Simulation summary

DFT (PBEsol) run on SnC4Si in P3m1 (remark: doubtful: it includes the strain energy of another functional's geometry) finished: ΔH_f = 0.90 eV per atom
SevenNet-0 (machine-learned potential) run on AlSb in Pmmn, -0.8% biaxial strain in the (100) plane finished: total energy per atom referenced to zero strain = 0.956 meV per atom, mean in-plane stress (negative in compression) = -0.638 GPa
DFT (PBEsol) run on ZnPb intermetallic in P-6m2 finished: electronic DOS in a window of about ±0.2 eV centered on the Fermi energy = 0.416 states/eV per atom
DFT (PBE) run on cesium potassium bismuth chloride (Cs2KBiCl6) in Fm-3m finished: theoretical minimum direct band gap = 3.951 eV; vs lab value: optical gap = 3.35 eV (powder, diffuse reflectance)
PET-OMat-S (machine-learned potential) run on gold palladium cobalt germanide (AuPdCo2Ge4) in Pm finished: bulk modulus B = 127 GPa
DFT (PBEsol) run on In2PN in R3m finished: electronic DOS in a window of about ±0.2 eV centered on the Fermi energy = 0.126 states/eV per atom
DFT (PBEsol) run on rubidium copper aluminum nitride (RbCuAlN2) in P-4m2, (001) biaxial strain, ε = +0.5% finished: out-of-plane strain normal to (001) = -0.280 %
WC run on cobalt cadmium nitride (Co3CdN) in Pm-3m finished: electronic DOS in a window of about ±0.2 eV centered on the Fermi energy = 0.906 states/eV per atom, near-E_F spin polarization = -42.84 %, maximum atom-resolved spin moment = 1.008 μ_B
PET-OMat-S (machine-learned potential) run on cadmium mercury telluride (CdHg3Te4) in P-4m2, shear strain of +3% between the [100] and [001] directions finished: softest optical mode frequency at q = 0 (negative if unstable) = 22.98 cm-1
SCAN run on WReS3Te in P3m1 finished: electronic DOS in a window of about ±0.2 eV centered on the Fermi energy = 0.351 states/eV per atom
DFT (PBE) run on Al6PAs3Sb2 in P3m1 finished: theoretical E_g = 0.36 eV
HSE06@PBE run on LiAsO2 in P3m1 finished: theoretical E_g = 2.56 eV
MACE-MPA-0 (machine-learned potential) run on ZrTa intermetallic in R-3m finished: second-order elastic constant C11 = 134.9 GPa, second-order elastic constant C12 = 128.7 GPa, second-order elastic constant C13 = 102.7 GPa, second-order elastic constant C33 = 153.1 GPa, second-order elastic constant C44 = -13.31 GPa
DFT (PBE) run on yttrium niobium oxide (YNbO4) in Cmmm finished: hole effective mass m_h* harmonically averaged over directions = 2.360 m_0
GFN1-xTB (tight binding) run on 24R-SiC in R3m, under biaxial strain of +3% in the (0001) plane, other dimensions fixed finished: effective mass of electrons = 0.60 m_0; vs lab value: unstrained SiC (alpha, wurtzite, P63mc): electron mass = 0.6 m_e (300 K)
PBE+U run on magnesium zinc oxide (MgZnO2) in P3m1, +2% uniaxial strain parallel to [0001] finished: theoretical minimum direct band gap = 2.329 eV; vs lab value: MgZnO2 (alloy, P63mc): band gap = 4.5 eV (film)
r2SCAN meta-GGA run on cobalt silicide (Co2Si) in P63/mmc finished: ΔH_f = -0.23 eV per atom; vs lab value: Co2Si (Pnma): formation enthalpy = -27.6 kcal/mol, or -0.399 eV/atom (298 K, listed as formation energy)
PBE0 run on Sn2CSi5 in Cmm2, at a pressure of 2 GPa (remark: doubtful: the k-points may have missed a band edge, or a crossing of bands) finished: theoretical E_g = 0.42 eV
DFT-LDA run on aluminum indium oxide (AlIn3O6) in R-3, R3-type order, 12% pairs of dissimilar atoms finished: ΔH_f = -2.26 eV per atom
SevenNet-0 (machine-learned potential) run on Ru2SbS in Pmm2 (remark: doubtful: it relaxed to a cell whose proportions differ from the given one's by over 8%; without LO-TO splitting) finished: highest-frequency Γ mode without LO–TO splitting = 307 cm-1
DFT (PBEsol) run on hafnium tantalum titanium silicide (HfTa2TiSi4) in Pmmm, at a pressure of 15 GPa finished: average volume per atom = 14.3 A^3/atom
TASK run on 2H-WS2 in P63/mmc finished: theoretical E_g = 1.29 eV; vs lab value: band gap = 1.49 eV (scanning tunnelling spectroscopy)
HSE06@PBE run on lithium bismuth hafnium oxide (LiBiHf2O6) in C2/m finished: theoretical E_g = 4.31 eV
DFT (PBE) run on hexagonal NiSe finished: average volume per atom = 15.5 A^3/atom; vs lab value: volume = 15.51 Å³/atom (diffraction)